Computed values

rigid-ion Morse (force field) gives ZrGeO4 in Pmmm a V/N of 11 Å3/atom. Experiment gives ZrGeO4 (I41/a) a volume of 10.41 Å³/atom (diffraction).

r2SCAN meta-GGA predicts that Ba3Cu4Sb4 in C2/m has a V/N of 27 Å3/atom.